Simulation summary

Crystal, Symmetry, Case, experiment, Method, Remark, Result
TaMnGa, #107, -, -, WC, -, magnetic moment 0.16 μ_B/atom
C2H6N4O2, P21/c, -, -, RS-DDH, -, theoretical lowest direct band-gap energy E_dir 6.116 eV
3R-molybdenum(IV) selenide, #160, -, MoSe2 (P63/mmc): electron mass 0.8 m_e (monolayer), LDA, -, electron band mass 0.57 m0
SbAlO3, R3m, -, -, vdW-DF3-opt1, -, atomic volume 11.3 Å³ per atom
benchrotrene, #11, -, -, HSE06+D3, -, minimum distance from C to its nearest neighbors 1.079 Å; distance from C to its farthest first-shell neighbor 1.163 Å
K2TeBr4I2, #12, -1% biaxial strain parallel to (010), -, HSE06, -, electron band mass 0.62 m0
Ag5Pt4Ni, Pmmm, -, -, MACE-MPA-0 (machine-learned potential), without LO-TO splitting, maximum zone-center phonon frequency (no LO-TO splitting) 189 cm^-1
In2Sn7, #162, -, -, r2SCAN, -, atomic volume 27.3 Å³ per atom
mercury(II) telluride, #194, -, HgTe (F-43m): formation enthalpy -7.6 kcal/mol (298 K), r2SCAN, doubtful: it relaxed to a cell whose proportions differ from the given one's by over 8%, E_form -0.05 eV per atom
ThOI2, #160, -, -, revM11, -, theoretical lowest direct band-gap energy E_dir 7.450 eV
BaCaNH, P63mc, -, -, r2SCAN, -, atomic volume 19.3 Å³ per atom
Mg3ZnO4, #65, lattice fixed to that of Mg3MnO4, -, r²SCAN+rVV10, doubtful, hole conductivity effective mass (directional harmonic mean) 1.651 m0
Fr2PdF6, Fm-3m, -, -, r2SCAN, -, hole conductivity effective mass (directional harmonic mean) 3.599 m0; median optical transition energy 11.16 eV
NbW3S5Te3, #156, -, -, r²SCAN+D3(BJ), -, lattice parameter along the a axis 3.335 Å; c-axis lattice parameter 25.90 Å; crystallographic density D_x 7.906 g/cm^3; average distance from each atom to its closest neighbor 2.506 Å; minimum distance from W to its nearest neighbors 2.416 Å; distance from W to its farthest first-shell neighbor 2.713 Å
VAu6Li, P4/mmm, -, -, PBEsol, -, DOS within ~0.4 eV of E_F 0.743 states/eV per atom; largest atomic spin magnetic moment 2.307 μB
CAl4Cl6O, #160, -, -, mBEEF, doubtful, hole conductivity effective mass (directional harmonic mean) 1.615 m0
Co2FeAl, Fm-3m, -, -, PBEsol, -, orbital part of the moment on the most strongly magnetic element 0.050 μB
Nb11W, #65, -, -, HSE06, -, atomic volume 17.6 Å³ per atom
C2H5N11O2, P-1, at 4.5 GPa, "C2H5N11O2 (P-1) at ambient pressure: volume 10.44 Å³/atom (153 K, diffraction)", r²SCAN+D3(BJ), -, atomic volume 8.6 Å³ per atom
PS2, #102, -, -, r²SCAN+D3(BJ), -, theoretical electronic band gap 0.51 eV
CsKUBr6, F-43m, +1.5% biaxial strain in the (111) plane, -, PBEsol, -, largest atomic spin magnetic moment 2.084 μB; E_strain 0.962 meV per atom; mean in-plane stress σ_∥ (positive = tensile) 0.301 GPa
Cr2ZnN, #194, -, -, HSE06, without LO-TO splitting, maximum zone-center phonon frequency (no LO-TO splitting) 626 cm^-1
disodium hexafluorotitanate, #162, -, Na2TiF6 (P-3m1): volume 13.93 Å³/atom (diffraction), PET-MAD-S 1.6 (machine-learned potential), -, atomic volume 12.7 Å³ per atom
HfMn2AsP, #107, -, -, r2SCAN, -, theoretical electronic band gap 0.00 eV
Bi2AsSeCl, #119, -, -, LDA, without LO-TO splitting, maximum zone-center phonon frequency (no LO-TO splitting) 221 cm^-1
C13H9NSe, #19, pressure: 4 GPa, -, r²SCAN+D3(BJ), -, distance from C to its farthest first-shell neighbor 1.440 Å; ΔV/V -16.61 %
Ag2GeS3, Cmc21, -2.4% uniaxial strain along [010], -, PET-MAD-S 1.6 (machine-learned potential), -, E_strain 1.525 meV per atom; tension-positive uniaxial stress -0.877 GPa
Ta2CoNiSi2, #166, -, -, MGGAC, -, DOS within ~0.2 eV of E_F 0.772 states/eV per atom
MnRuSi4, #123, lattice fixed to that of MnFeSi4, -, r2SCAN, -, DOS within ~0.2 eV of E_F 0.437 states/eV per atom
Sc3Au4, #139, lattice fixed to that of Sc3Cu4, -, PBEsol, -, B_0 198 GPa
NbMoCu2Al4, C222, -, -, r²SCAN+SOC, -, atomic volume 14.6 Å³ per atom
PdAgZnTl, #216, -, -, HSE06, -, DOS within ~0.2 eV of E_F 0.272 states/eV per atom; average band velocity magnitude at E_F 12.62 10⁵ m/s; Voigt–Reuss–Hill shear modulus 9.51 GPa; Hill-averaged Young's modulus 27.59 GPa; elastic stiffness coefficient c11 95.51 GPa; elastic stiffness coefficient c12 89.87 GPa